Cd4HgS5 in I-4m2 | PET-OMAD-S (machine-learned potential) | compression modulus 60 GPa
TaNb2V3N6 in Amm2 | PET-OMAD-S (machine-learned potential) | compression modulus 309 GPa
PtNiCuAl2 in P3m1 | SevenNet-0 (machine-learned potential) | compression modulus 140 GPa
K3RbNi2O4 in Amm2 | PBE | compression modulus 26 GPa
TiMoN2 in P-6m2 | MACE-MPA-0 (machine-learned potential) | compression modulus 347 GPa
ordered CdTe0.5Se0.5 in P-4m2 | PBE+D3(BJ) | compression modulus 44 GPa
AlInO3 in R32 | PBEsol | compression modulus 201 GPa
GaAl2InO6 in Pm | MACE-MPA-0 (machine-learned potential) | compression modulus 184 GPa
TiSiC2 in P63mc | PBE | compression modulus 180 GPa
CdZrO3 in R3c | MACE-MPA-0 (machine-learned potential) | compression modulus 159 GPa
diamond cubic Si in Fd-3m | AM05 | compression modulus 93 GPa; vs experimental value: bulk modulus = 98.8 GPa (diamond)
HgZnSSe in P3m1 | PBE | compression modulus 53 GPa
Sn3Ge3P7N in P-6 | MACE-MPA-0 (machine-learned potential) | compression modulus 29 GPa
BiSb3S6 in Cm | PET-OMAD-S+D3(BJ) (machine-learned potential) (remark: doubtful: it relaxed to a cell whose proportions differ from the given one's by over 8%) | compression modulus 38 GPa
Na3AsSe4 in P-42_1c | PET-MAD-S 1.6+D3(BJ) (machine-learned potential) | compression modulus 22 GPa
HfZr3Au6In6 in I-42m | PET-MAD-S 1.6 (machine-learned potential) | compression modulus 100 GPa
GaVC2 in P6_3mc | PET-OMAD-S (machine-learned potential) | compression modulus 164 GPa
HfZr2N3 in P-3m1 | PET-MAD-S 1.6 (machine-learned potential) | compression modulus 210 GPa
BiSbSe2Te in R3m | SevenNet-0+D3(BJ) (machine-learned potential) | compression modulus 45 GPa; vs experimental value: BiSbSe2Te (alloy, R-3m): bulk modulus = 46.5 GPa (high-pressure X-ray diffraction)
Zr2SnGeO8 in Immm | SevenNet-l3i5 (machine-learned potential) | compression modulus 191 GPa
Pb2SiGeO8 in Pm | MACE-MPA-0 (machine-learned potential) | compression modulus 154 GPa
PdAuSn8 in C222 | PBEsol | compression modulus 65 GPa
Sc2AlIn3N6 in Cm | PET-MAD-S 1.6+D3(BJ) (machine-learned potential) | compression modulus 150 GPa
Zn2Cd2SSeTe2 in Pmm2 | MACE-MPA-0 (machine-learned potential) | compression modulus 44 GPa
rocksalt NaBr in Fm-3m | SevenNet-l3i5 (machine-learned potential) | compression modulus 19 GPa; vs experimental value: bulk modulus = 19.9 GPa (298 K)
MnCo6Pt in P4/mmm | PET-OMat-S (machine-learned potential) | compression modulus 78 GPa
BiRuO3 in R3c | PBEsol | compression modulus 201 GPa
CoCu2 in C2/m | PET-OMat-S (machine-learned potential) | compression modulus 156 GPa
Sn2Si3Ge5 in R3m | SevenNet-l3i5 (machine-learned potential) | compression modulus 65 GPa
Hf2ZrMoPb2 in Immm | PBEsol | compression modulus 109 GPa
Mg3Zn2CdTe6 in P31m | PBEsol | compression modulus 41 GPa
ZnO in F-43m | BLYP (remark: doubtful: the differences between the cells may be largely numerical noise or rounding) | compression modulus 139 GPa; vs experimental value: ZnO (wurtzite, P63mc): bulk modulus = 139 GPa